Ti₃HfCN₃ (space group Amm2, #38), +2.25% (100) biaxial strain
functional: GGA-PBE
average volume per atom: 10.7 Å³ per atom

CuGaSiO4 (space group I212121), at 3 GPa
functional: LDA
average electron effective mass: 0.48 m_e

ordered ZrPCl₀.₅Br₀.₅, two-dimensional (2D) nanosheet, ε_biax = +2% in plane
functional: HSE
remark: doubtful: the step to a band edge, which was taken from another method's bands, may not hold here
theoretical lowest direct band-gap energy E_dir: 1.729 eV

Zn₅C₂Te (space group P6̄2m, #189), -3% (0001) biaxial strain
functional: GGA-PBE
a: 6.193 Å
unit-cell edge length c: 3.904 Å
density ρ: 6.127 g/cm³
⟨dNN⟩: 2.099 Å
shortest bond length from Zn to its first coordination sphere: 1.952 Å
d_max from Zn to its first coordination shell: 2.027 Å

ordered Sn₀.₅Ge₀.₅Sb₂Te₄ (space group Cm, #8), -0.5% (100) biaxial strain
functional: PBE+D3(BJ)
average volume per atom: 30.9 Å³ per atom

rock-salt ScN (space group Fm-3m)
functional: r²SCAN
average volume per atom: 11.4 Å³ per atom
experiment: volume = 11.46 Å³/atom (diffraction)

Ga3Al2As4Sb (space group R3m), -0.8% biaxial strain in the (0001) plane
functional: PET-MAD-S 1.6 (machine-learned potential)
average volume per atom: 23.8 Å³ per atom

LiI (space group Fm-3m)
functional: GGA-PBEsol
remark: without LO-TO splitting
ω_max(Γ): 164 cm⁻¹
experiment: LiI (Fm-3m): highest zone-centre phonon = 144 cm⁻¹ (film, far-infrared transmission)

LaTaO4 (space group Cmc21), +3.6% shear strain between [100] and [010]
functional: GGA-PBE
theoretical band gap: 3.39 eV

Nb₃WO₈ (space group Immm, #71)
functional: PET-OMat-S (machine-learned potential)
minimum optical phonon frequency ω_min at the Γ point (imaginary modes negative): 55.33 cm⁻¹

Nb₅V₂C₃N₄ (space group Imm2, #44), -2.4% (001) biaxial strain
functional: PET-OMAD-S (machine-learned potential)
average volume per atom: 9.9 Å³ per atom

Ba₂TiPbO₆ (space group Amm2, #38)
functional: MACE-MPA-0 (machine-learned potential)
remark: without LO-TO splitting
ω_max(Γ): 662 cm⁻¹

CsSrBr₃ (space group Pnma, #62)
functional: GGA-PBEsol
average volume per atom: 37.5 Å³ per atom

Y3Sc2InN6 (space group P2/m)
functional: r²SCAN
ΔHf: -1.68 eV per atom

CoNi₂Pd (space group P3m1, #156), cell parameters taken from CoNi₂Cu
functional: LDA
DOS within ~0.2 eV of EF: 1.266 states/eV per atom
Fermi-surface average of vF: 2.800 10⁵ m/s
electron spin polarization in an energy window around EF: -72.56 %
highest spin moment of any atom: 1.760 Bohr magnetons

HfZrS4, sheet
functional: LDA
electron affinity χ: 5.52 eV

CuFe₅Se₆ (space group P3̄m1, #164), -1% uniaxial deformation along [112̄0]
functional: GGA-PBEsol
net magnetic moment μ: 0.37 μ_B/atom

FeCo2Ni (space group P3m1), on the lattice of IrCo2Ni
functional: r²SCAN
net magnetic moment μ: 1.79 μ_B/atom

HfZrSiTa (space group Pm, #6)
functional: rVV10
theoretical band gap: 0.00 eV

2H-CuGaO2 (space group P63/mmc), +2% biaxial strain in the (0001) plane
functional: PET-OMAD-S+D3(BJ) (machine-learned potential)
E_strained − E_unstrained: 7.433 meV/atom
⟨σ∥⟩ (tension positive): 5.354 GPa

MoSSe, two-dimensional (2D) nanosheet
functional: WC
theoretical band gap: 1.66 eV

stannite-type Cu₂CdSnS₄
functional: SevenNet-0 (machine-learned potential)
average volume per atom: 21.8 Å³ per atom

In3AlN2P2 (space group Cmm2)
functional: SCAN
remark: doubtful
DOS within ~0.2 eV of EF: 0.040 states/eV per atom

SrAl₂HfO₆ (space group R32, #155)
functional: HSE
theoretical band gap: 5.28 eV

AgBi₂ (space group P6/mmm, #191)
functional: SevenNet-l3i5 (machine-learned potential)
ΔHf: 0.18 eV per atom

Cd4CI4 (space group I4/mmm)
functional: SevenNet-l3i5 (machine-learned potential)
ΔHf: 0.13 eV per atom

BeHgS₂ (space group R3m, #160)
functional: GGA-PBE
remark: without LO-TO splitting
ω_max(Γ): 578 cm⁻¹

zinc-blende GaP (space group F-43m)
functional: GFN1-xTB (tight binding)
average volume per atom: 22.5 Å³ per atom
experiment: volume = 20.24 Å³/atom (diffraction)

K₂ZnZrO₄ (space group F4̄3m, #216)
functional: PBE0@PBE
theoretical lowest direct band-gap energy E_dir: 4.312 eV

ordered Ga₀.₂Al₀.₈P₀.₂As₀.₈ (space group R3m, #160)
functional: r²SCAN
minimum optical phonon frequency ω_min at the Γ point (imaginary modes negative): 53.03 cm⁻¹
average electronic part of the relative permittivity: 8.558
directionally averaged long-wavelength refractive index: 2.925

CuPt-ordered GaP₀.₅As₀.₅
functional: GGA-PBEsol
minimum optical phonon frequency ω_min at the Γ point (imaginary modes negative): 68.63 cm⁻¹

NbO₂ (space group C2/m, #12)
functional: WC
theoretical band gap: 0.00 eV
experiment: NbO2 (I41/a): band gap = 0.88 eV